DFT results

| Formula | Symmetry | System | experiment | Functional | Volume [Å³/atom] |
|---|---|---|---|---|---|
| Hf3SnSe8 | C2/m, No. 12 | - | - | DFT (LDA) | 23.9 |
| TiNb | Cmmm, No. 65 | +1% equibiaxial strain in (010) | - | DFT (PBEsol) | 17.2 |
| polar orthorhombic ZrO2 | - | - | volume 11.28 Å³/atom (diffraction) | DFT (LDA) | 10.9 |
| Ru2RhNi | P3m1 | - | - | PET-OMat-S (machine-learned potential) | 13.2 |